First-principles data

According to r2SCAN shifted to the HSE06 gap, Li2MgNpSe4 (space group P2/m) has a refractive index at long wavelengths of 2.53, an electronic permittivity of 6.39, a refractive index at 589 nm of 2.86, a birefringence at long wavelengths of 0.175, a birefringence at 589 nm of 0.254 and an onset of direct absorption at 1 per μm of 2.19 eV. At the r2SCAN shifted to the HSE06 gap level, cubic Cs₄SrNp₃O₁₂ (space group #229) shows a refractive index at long wavelengths of 2.08, an electronic permittivity of 4.32, a refractive index at 589 nm of 2.16, a Abbe number of 18, an onset of direct absorption at 1 per μm of 3.67 eV and a computed onset above band gap of 0.40 eV. According to r2SCAN+rVV10 shifted to the HSE06 gap, monoclinic Cs₂NaTl₃Cl₆ (space group #12) has a refractive index at long wavelengths of 1.83, an electronic permittivity of 3.33, a refractive index at 589 nm of 1.87, a birefringence at long wavelengths of 0.011, a birefringence at 589 nm of 0.012 and a Abbe number of 26. According to r2SCAN+U shifted to the HSE06 gap, orthorhombic LiCoP₃O₉ (space group #19) has a refractive index at long wavelengths of 1.64, an electronic permittivity of 2.68, a refractive index at 589 nm of 1.65, a birefringence at long wavelengths of 0.004, a birefringence at 589 nm of 0.004 and a Abbe number of 76. According to r2SCAN+rVV10 shifted to the HSE06 gap, triclinic C₂₀H₃₆N₂O₄ (space group #2) has a refractive index at long wavelengths of 1.59, an electronic permittivity of 2.53, a refractive index at 589 nm of 1.61, a birefringence at long wavelengths of 0.142, a birefringence at 589 nm of 0.154 and a Abbe number of 50. According to r2SCAN shifted to the HSE06 gap, KAgZrF6 (space group P312) has a refractive index at long wavelengths of 1.45, an electronic permittivity of 2.10, a refractive index at 589 nm of 1.46, a birefringence at long wavelengths of 0.022, a birefringence at 589 nm of 0.023 and a Abbe number of 73. According to r2SCAN+rVV10 shifted to the HSE06 gap, triclinic C₁₈H₂₂CuN₄O₈S₂ (space group #2) has a refractive index at long wavelengths of 1.77, an electronic permittivity of 3.14, a refractive index at 589 nm of 1.82, a birefringence at long wavelengths of 0.273, a birefringence at 589 nm of 0.314 and an onset of direct absorption at 1 per μm of 3.70 eV. At the r2SCAN shifted to the HSE06 gap level, lautarite Ca(IO3)2 (space group P21/c) shows a refractive index at long wavelengths of 1.91, an electronic permittivity of 3.67, a refractive index at 589 nm of 1.96, a birefringence at long wavelengths of 0.144, a birefringence at 589 nm of 0.156 and a Abbe number of 30. As measured, it has a refractive index of 1.84 (lautarite, at 589 nm). At the r2SCAN+U+rVV10 shifted to the HSE06 gap level, monoclinic manganese tungsten oxide (space group #15) shows a refractive index at long wavelengths of 2.22, an electronic permittivity of 4.92, a refractive index at 589 nm of 2.30, a birefringence at long wavelengths of 0.229, a birefringence at 589 nm of 0.268 and a Abbe number of 20. In the lab, MnWO4 (huebnerite, P2/c) shows a refractive index of 2.22 (at 589 nm). In the lab, MnWO4 (hübnerite, P2/c) shows a size of the birefringence of 0.13 (single crystal, at 589 nm). In the lab, MnWO4 (monoclinic wolframite-type, P2/c) shows an electronic permittivity of 5.59 (single crystal, along a, 10 K, polarized infrared reflectivity). According to r2SCAN shifted to the HSE06 gap, cubic FrMgPO₄·6H₂O (space group #216) has a refractive index at long wavelengths of 1.51, an electronic permittivity of 2.29, a refractive index at 589 nm of 1.52, a Abbe number of 79, an onset of direct absorption at 1 per μm of 7.58 eV and a computed onset above band gap of 1.29 eV. At the r2SCAN shifted to the HSE06 gap level, hexagonal Na₅CuAs₂ (space group #194) shows a refractive index at long wavelengths of 2.63, an electronic permittivity of 6.89, a refractive index at 589 nm of 3.37, a birefringence at long wavelengths of 0.509, a birefringence at 589 nm of 1.446 and an onset of direct absorption at 1 per μm of 1.59 eV. At the r2SCAN+U shifted to the HSE06 gap level, monoclinic CrP₂O₇ (space group #14) shows a refractive index at long wavelengths of 1.99, an electronic permittivity of 3.97, a refractive index at 589 nm of 2.43, a birefringence at long wavelengths of 0.296, a birefringence at 589 nm of 0.709 and an onset of direct absorption at 1 per μm of 2.23 eV. According to r2SCAN shifted to the HSE06 gap, CrTi3(PO4)6 (space group R3) has a refractive index at long wavelengths of 2.34, an electronic permittivity of 5.49, a refractive index at 589 nm of 2.50, a birefringence at long wavelengths of 0.096, a birefringence at 589 nm of 0.100 and an onset of direct absorption at 1 per μm of 1.45 eV. According to r2SCAN+rVV10 shifted to the HSE06 gap, KNpI6 (space group C2/m) has a refractive index at long wavelengths of 2.65, an electronic permittivity of 7.02, a refractive index at 589 nm of 2.04, a birefringence at long wavelengths of 0.259, a birefringence at 589 nm of 0.352 and an onset of direct absorption at 1 per μm of 0.61 eV. At the r2SCAN shifted to the HSE06 gap level, monoclinic magnesium pyrovanadate (space group #15) shows a refractive index at long wavelengths of 1.91, an electronic permittivity of 3.65, a refractive index at 589 nm of 1.96, a birefringence at long wavelengths of 0.072, a birefringence at 589 nm of 0.074 and a Abbe number of 24. According to r2SCAN shifted to the HSE06 gap, trigonal Rb₃Y(AsO₄)₂ (space group #164) has a refractive index at long wavelengths of 1.67, an electronic permittivity of 2.78, a refractive index at 589 nm of 1.68, a birefringence at long wavelengths of 0.010, a birefringence at 589 nm of 0.010 and a Abbe number of 55. According to r2SCAN+rVV10 shifted to the HSE06 gap, orthorhombic RbLiNpTe₃ (space group #63) has a refractive index at long wavelengths of 2.69, an electronic permittivity of 7.25, a refractive index at 589 nm of 2.87, a birefringence at long wavelengths of 0.319, a birefringence at 589 nm of 0.484 and an onset of direct absorption at 1 per μm of 1.55 eV. According to r2SCAN+U shifted to the HSE06 gap, rhombohedral Na₃Cr₄F₁₂ (space group #148) has a refractive index at long wavelengths of 1.66, an electronic permittivity of 2.75, a refractive index at 589 nm of 1.89, a birefringence at long wavelengths of 0.003, a birefringence at 589 nm of 0.009 and an onset of direct absorption at 1 per μm of 2.63 eV. At the r2SCAN shifted to the HSE06 gap level, orthorhombic Rb₂BeGeO₄ (space group #70) shows a refractive index at long wavelengths of 1.61, an electronic permittivity of 2.59, a refractive index at 589 nm of 1.62, a birefringence at long wavelengths of 0.063, a birefringence at 589 nm of 0.066 and a Abbe number of 55. According to r2SCAN shifted to the HSE06 gap, orthorhombic YSc₂IO₈ (space group #65) has a refractive index at long wavelengths of 1.95, an electronic permittivity of 3.79, a refractive index at 589 nm of 1.98, a birefringence at long wavelengths of 0.112, a birefringence at 589 nm of 0.116 and a Abbe number of 34. At the r2SCAN+U shifted to the HSE06 gap level, orthorhombic YU₂O₆ (space group #44) shows a refractive index at long wavelengths of 2.31, an electronic permittivity of 5.34, a refractive index at 589 nm of 2.05, a birefringence at long wavelengths of 0.164, a birefringence at 589 nm of 0.527 and an onset of direct absorption at 1 per μm of 1.87 eV. According to r2SCAN shifted to the HSE06 gap, orthorhombic Tl₂HgF₄ (space group #65) has a refractive index at long wavelengths of 1.78, an electronic permittivity of 3.17, a refractive index at 589 nm of 1.84, a birefringence at long wavelengths of 0.068, a birefringence at 589 nm of 0.082 and a Abbe number of 19. At the r2SCAN+U shifted to the HSE06 gap level, monoclinic Cs(UO₂)₂(C₂O₄)₂(OH)·H₂O (space group #11) shows a refractive index at long wavelengths of 1.66, an electronic permittivity of 2.74, a refractive index at 589 nm of 1.68, a birefringence at long wavelengths of 0.111, a birefringence at 589 nm of 0.125 and a Abbe number of 34. According to r2SCAN+rVV10 shifted to the HSE06 gap, monoclinic AuGa₅Te₈ (space group #5) has a refractive index at long wavelengths of 3.26, an electronic permittivity of 10.6, a refractive index at 589 nm of 3.91, a birefringence at long wavelengths of 0.069, a birefringence at 589 nm of 0.329 and an onset of direct absorption at 1 per μm of 1.40 eV.